{"compound": "1T-TiS2", "method": "vdW-DF-cx", "formation energy per atom [eV atom⁻¹]": -1.40, "measured": "formation enthalpy -407 kJ/mol (powder, thermochemical tables of Kubaschewski et al.)"}
{"compound": "orthorhombic LaGaO3", "space_group": "Pnma", "method": "r2SCAN0", "formation energy per atom [eV atom⁻¹]": -3.04}